Computed values

WOsGe (F-43m)
functional: DFT (r2SCAN)
formation energy: 0.0 eV atom⁻¹

KAgZnTe<sub>2</sub> (Cmme, #67)
functional: r2SCAN+rVV10
net magnetic moment μ: 0.0 μ_B/atom

Nb<sub>2</sub>Rh<sub>6</sub>B (Fm-3m, #225)
functional: DFT (r2SCAN)
formation energy: -0.6 eV atom⁻¹

tetragonal PbVO<sub>3</sub>
functional: hybrid DFT (HSE06)
calculated VBM–CBM gap: 3.0 eV

CsMnVSe3 (Cmcm)
functional: r2SCAN+rVV10
crystallographic density D<sub>x</sub>: 5.03 g cm⁻³
energy above the convex hull of competing phases: 64 meV/atom
atomization energy per atom: 4.00 eV atom⁻¹

FePdSb<sub>4</sub> (P2/m, #10)
functional: DFT (r2SCAN)
atomic volume: 22 Å³/atom

HfCo<sub>3</sub> (Fm-3m, #225)
functional: DFT (r2SCAN)
formation energy: -0.1 eV atom⁻¹

RhZn<sub>3</sub> (I4/mmm, #139), no spin
functional: DFT (r2SCAN)
modulus of rigidity (G): 49 GPa
modulus of elasticity in tension: 132 GPa

Na<sub>2</sub>CdTe (Fm-3m, #225)
functional: r2SCAN+rVV10
modulus of rigidity (G): 14 GPa
modulus of elasticity in tension: 36 GPa

CsCl-type NdZn
functional: DFT (r2SCAN)
formation energy: -0.3 eV atom⁻¹

FeCoNi2Al4 (P4/mmm)
functional: DFT (r2SCAN)
formation energy: -0.5 eV atom⁻¹

CsHg<sub>2</sub>Br<sub>5</sub> (Pmmn, #59)
functional: r2SCAN+rVV10
calculated VBM–CBM gap: 2.1 eV

Ta2Mo2Fe3 (P6/mmm)
functional: DFT (r2SCAN)
calculated VBM–CBM gap: 0.0 eV

tetragonal LiMnO<sub>2</sub> (I4<sub>1</sub>/amd, #141)
functional: PBEsol+DMFT at 600 K, paramagnetic
maximum DMFT instantaneous local moment √⟨m_z²⟩: 3.96 μ_B
largest long-time local moment (z component, paramagnetic DMFT): 3.9 μ_B
paramagnetic bandgap E<sub>g</sub> calculated with DMFT: 2.3 eV

Co2AsO6 (C2/m)
functional: r2SCAN+U
largest atom-resolved magnetic moment: 1.10 μ_B
μ_0M_s: 0.00 T
E(lowest non-FM order) − E(FM): -1 meV per magnetic atom

CeThBr<sub>7</sub> (R3m, #160)
functional: r2SCAN+U
remark: the magnetic order is undecided
net magnetic moment μ: 0.0 μ_B/atom

MgMnInS<sub>4</sub> (Imma, #74)
functional: DFT (r2SCAN)
formation energy: -1.0 eV atom⁻¹

Na<sub>3</sub>SbS<sub>4</sub> (Cmc2<sub>1</sub>, #36)
functional: DFT-PBE
atomic volume: 24 Å³/atom
expt.: Na3SbS4 (P-421c): volume = 23.39 Å³/atom (diffraction)

NaHS (P3112)
functional: DFT (r2SCAN)
bulk modulus K: 19 GPa

ThOTe (P4/nmm)
functional: r2SCAN+rVV10
crystallographic density D<sub>x</sub>: 9.58 g cm⁻³
atomization energy per atom: 6.84 eV atom⁻¹
expt.: density = 9.72 g/cm³ (PbFCl type, X-ray density, X-ray diffraction)

nadorite (PbSbO<sub>2</sub>Cl)
functional: DFT (r2SCAN)
crystallographic density D<sub>x</sub>: 6.93 g cm⁻³
energy above the convex hull of competing phases: -55 meV/atom
atomization energy per atom: 3.92 eV atom⁻¹
expt.: density = 7.02 g/cm³ (nadorite)

LiBa<sub>2</sub>NpO<sub>6</sub> (Fm-3m, #225)
functional: DFT (r2SCAN)
net magnetic moment μ: 0.0 μ_B/atom

PbO (Cmcm, #63)
functional: DFT-PBE
crystallographic density D<sub>x</sub>: 8.57 g cm⁻³
energy above the convex hull of competing phases: 54 meV/atom
atomization energy per atom: 4.08 eV atom⁻¹
expt.: PbO (phase not stated): density = 9.53 g/cm³, cohesive energy = 662 kJ/mol (heats of formation)

K<sub>2</sub>Ag<sub>2</sub>SiS<sub>4</sub> (Ibam, #72)
functional: r2SCAN+rVV10
atomic volume: 25 Å³/atom

Li<sub>3</sub>YNiSi<sub>2</sub> (P4/nmm, #129)
functional: DFT-PBE
atomic volume: 17 Å³/atom

ThCr2Si2-type LaPd<sub>2</sub>As<sub>2</sub>
functional: the RPA on formation and cohesion (on PBEsol's orbitals)
remark: from grey As
ΔE<sub>f</sub>^RPA: -0.95 eV atom⁻¹

Nb<sub>4</sub>H<sub>5</sub> (P-43m, #215)
functional: DFT (r2SCAN)
calculated VBM–CBM gap: 0.0 eV

TiVF6 (R-3)
functional: r2SCANh
formation energy: -3.6 eV atom⁻¹

MnTaO3F (Pc)
functional: r2SCAN+U
crystallographic density D<sub>x</sub>: 6.90 g cm⁻³
energy above the convex hull of competing phases: 34 meV/atom

MnNbBr<sub>6</sub> (P312, #149), double counting: following, kelvin: 600
functional: PBEsol+DMFT at 600 K
share of the density of states projected onto magnetic ions at the poorer edge of that gap: 0.0 %

Lu<sub>6</sub>MnSn<sub>2</sub> (P-62m, #189)
functional: DFT (r2SCAN)
net magnetic moment μ: 0.0 μ_B/atom

Cs2HfF6 (P-3m1)
functional: r2SCAN0
calculated minimum direct band gap: 10.89 eV
crystallographic density D<sub>x</sub>: 5.31 g cm⁻³
energy above the convex hull of competing phases: -37 meV/atom